* Na5O2(OH) (Cmc21): HSE theoretical lowest direct bandgap 3.63 eV
* NaAlSiTeSe3 (P1): derived from HSE06, and from the study of doping limits (r2SCAN+rVV10, against HSE06's band edges) energy difference between the n-type and p-type doping limits 0.49 eV
* Hf4Ti2C2N3 (C2/m): GGA-PBEsol ρ 10.97 g/cm^3, E_hull (compound itself excluded from the hull) 63 meV per atom, electronic DOS g(E_F) 0.34 per eV per atom
* Mg2SnSiP4 (I-4): HSE theoretical lowest direct bandgap 2.32 eV
* Ba7Ta16TcO48 (Cm): r²SCAN ρ 7.01 g/cm^3, E_hull (compound itself excluded from the hull) 58 meV per atom, E_coh 7.10 eV atom⁻¹
* (001) Ba2Lu2Se5 surface (Cmc21): r²SCAN surface energy 0.6 J/m²
* LiCuMgSe2 (P3m1): r²SCAN high-frequency dielectric constant ε_∞ (r2SCAN) 6.81
* Bi3NbO8 (P-1): HSE theoretical lowest direct bandgap 2.30 eV
* BaLa2ZnTeSe4 (I4/mcm): r2SCAN+rVV10 mean surface energy of the equilibrium morphology 0.67 J/m², Wulff area ratio A_{hkl}/A_total for the dominant form 29 %, equilibrium morphology flatness 1.05, degree of elongation of the equilibrium particle shape 1, sphericity (Wulff construction) 0.96, formation energy of a 5 nm nanoparticle -1.776 eV atom⁻¹
* (010) Ca3La2Ge5 surface (Cmcm): r²SCAN WF 2.1 eV
* Y7AlGeSi7O28 (P1): PBE0 ρ 4.09 g/cm^3, E_hull (compound itself excluded from the hull) 49 meV per atom
* paramelaconite (Cu4O3), (112) face, slab: large: r²SCAN H2O adsorption energy using the regularized-restored SCAN (r²SCAN) functional -1.39 eV, NH3 adsorption energy using the regularized-restored SCAN (r²SCAN) functional -1.71 eV, H2O adsorption energy minus NH3 adsorption energy with the r2SCAN meta-GGA functional 0.32 eV
* Sc4Zr2Nb4SnC8 (P2/m): r²SCAN magnetization M 0.0 Bohr magnetons per atom
* Al2GeO5 (C2/c): r²SCAN magnetization M 0.0 Bohr magnetons per atom
* (01-12) Ti5Ge4N3 surface (R-3m): r²SCAN WF 3.6 eV
* NaLi5Co8Al10 (P4mm): r²SCAN enthalpy of formation -0.4 eV atom⁻¹
* Ni2HfGa (Fm-3m), (110) surface, no spin: r²SCAN surface energy 1.8 J/m²
* (010) MgSiAs2 surface (Pna21), slab: large: the study of adsorption in HSE06 (starting from r2SCAN's structures) H adsorption energy (HSE06) 0.30 eV
* (001) W4GeSi5 surface (Pmma): r²SCAN surface energy 1.9 J/m²
* V4Mn5Al (P4/m): r²SCAN volume 13 Å³/atom
* KNaBa7Al12O24Te (R3m): r²SCAN magnetization M 0.0 Bohr magnetons per atom
* Be2MnN2 (P-3m1): HSE theoretical energy band gap 3.1 eV
* cubic EuTiO3: r²SCAN G 114 GPa, Young's modulus of elasticity 287 GPa; vs measured: Young's modulus = 280 GPa (from the resonant ultrasound elastic moduli of Li et al.)
* CsTi2TaS6 (P63/mcm), (11-22) surface: r²SCAN surface energy 0.4 J/m²